Compound	Space group	Functional	Remark	Result	lab value
VPbO₃Cl	Pnma	PBE	-	mean atomic volume 17.5 Å^3/atom	-
AgSbO₃	Fd-3m	AM05	-	mean atomic volume 13.7 Å^3/atom	volume = 13.44 Å³/atom (298 K, diffraction)
rhombohedral B4C	R-3m	r2SCANh	-	computed bandgap 2.43 eV	band gap = 2.1 eV (rhombohedral, 298 K, listed as direct)
rock-salt SrS	-	r2SCAN	-	formation energy per atom -2.47 eV atom⁻¹	formation enthalpy = -473 kJ/mol (298 K, thermochemical tables)
PtMn	P4/mmm	PBEsol	-	unit cell dimension a 2.754 Å; c lattice constant 3.681 Å	a = 2.827 Å (β1, primitive tetragonal, 50 at.% Pt, c/a = 1.298, X-ray diffraction)
AgGdGe	P-62m	r2SCAN+D3	-	mean atomic volume 20.7 Å^3/atom	volume = 20.92 Å³/atom (diffraction)
NiBa₃Sb₂O₉	P6₃mc	r2SCAN+rVV10	-	E_coh 5.19 eV atom⁻¹	-
3C-SiC	-	B3LYP	-	ε∞ 6.19	electronic permittivity = 6.52 (3C, index squared extrapolated to zero photon energy, refractive index extrapolation)
wurtzite GaN	P6₃mc	PBEsol	-	elastic stiffness constant C33 382 GPa; elastic stiffness constant C44 91.5 GPa; elastic stiffness constant C66 108 GPa	C33 = 387 GPa (wurtzite, 300 K), C44 = 101 GPa (wurtzite), C66 = 118 GPa (wurtzite, single crystal, GaN substrate)
monoclinic HfO2	P21/c	PBE	-	computed lowest direct bandgap 4.08 eV	smallest direct gap = 5.61 eV (monoclinic, powder, 300 K, diffuse reflectance)
L21 SnVNi₂	-	r2SCAN	-	formation energy per atom -0.13 eV atom⁻¹	-
LiCrGe2O6	P21/c	revPBE+D3	-	formation energy per atom -1.77 eV atom⁻¹	-
alpha-KNO₃	-	revPBE	-	unit cell dimension a 7.073 Å; lattice constant b 5.635 Å; c lattice constant 9.482 Å	a = 6.431, b = 5.414, c = 9.166 Å (298 K, diffraction, on the paper's own axes)
KI	Fm-3m	r2SCANh	-	T_Debye 137 K	Debye temperature = 132 K (limit as T approaches 0 K)
CsCl-type AuEr	-	LAK	-	mean atomic volume 23.2 Å^3/atom	volume = 21.94 Å³/atom (diffraction)
ZnTm₂S₄	Pnma	HSE06	-	formation energy per atom -1.92 eV atom⁻¹	-
MnGa4	Im-3m	AM05	in its own antiferromagnetic order	magnetization M 0.00 Bohr magnetons per atom	-
delafossite CuInO2	R-3m	r2SCAN0	-	ω_max(Γ) with LO-TO splitting 747 1/cm	-
rock-salt VO	Fm-3m	r2SCANh	-	V spin moment 2.15 Bohr magnetons	-
MgAgAs-type PdErSb	-	OFR2	-	bulk modulus B 106 GPa	-
Na₂Zn₃Se₄O₁₂	C2/c	optB86b-vdW	-	mean atomic volume 14.2 Å^3/atom	volume = 14.16 Å³/atom (293 K, diffraction)
β-K2SO4-type Tl₂SeO₄	-	r2SCAN+D3	D3 may have made this false	unit cell dimension a 7.947 Å; lattice constant b 5.955 Å; c lattice constant 10.985 Å	a = 7.939, b = 6.084, c = 10.965 Å (diffraction, on the paper's own axes)
SnZr₂C MAX phase	P6₃/mmc	SCAN	-	bulk modulus B 141 GPa	-
cubic EuF₂	-	HSE06+D3	-	elastic stiffness constant C33 124 GPa; elastic stiffness constant C44 30.9 GPa; elastic stiffness constant C66 30.9 GPa	C44 = 29.91 GPa (single crystal)